Simulation summary

SevenNet-l3i5 (machine-learned potential) gives CdHg$_4$Se$_2$Te$_3$ (space group I$\bar{4}$m2, tetragonal) a volume of 34 Å3/atom.
MS-B86bl predicts that CaTe (space group Pm$\bar{3}$m, cubic) (external pressure of 1 GPa) has a volume of 30 Å3/atom. In the lab, CaTe (Fm-3m) at ambient pressure shows a volume of 31.93 Å³/atom (diffraction).
r²SCAN predicts that LaTiNi$_2$Ge$_2$ (space group P$\bar{3}$m1, trigonal) has a volume of 17 Å3/atom.
r²SCAN predicts that LuMoN$_3$ (space group Ama2, orthorhombic) has a volume of 14 Å3/atom.
PET-OMat-S (machine-learned potential) gives RuInO$_4$ (space group P2$_1$/c, monoclinic) (biaxial ε$_∥$ = -1.5%, (001) plane) a volume of 12 Å3/atom.
r²SCAN predicts that La$_2$TiZnTa$_2$O$_2$ (space group P$\bar{4}$m2, tetragonal) has a volume of 21 Å3/atom.
HSE06 gives Al5InNP3As2 (space group Pm) a volume of 20 Å3/atom.
r²SCAN predicts that PtCuF$_4$ (space group Immm, orthorhombic) (+3% [100] uniaxial strain) has a volume of 13 Å3/atom.